First-principles data

According to PET-OMat-S (machine-learned potential), La₂Fe₂O₃S₂ (space group No. 139) (ε_[110] = +1.2%, uniaxial) has a cell volume per atom of 17.0 Å³ per atom.
At the HSE06+D3 level, C₃H₅AuClN (space group No. 11) (at p = 2 GPa) shows an electron effective mass of 1.85 m0.
At the evGW0@r2SCAN level, chalcopyrite AgGaS2 (space group I-42d) (-1.6% biaxial strain in the (100) plane) shows a computed energy gap of 2.45 eV. As measured, unstrained AgGaS2 (I-42d) has a band gap of 2.58 eV.
According to PBEsol, CaHF (space group F-43m) has a cell volume per atom of 13.1 Å³ per atom.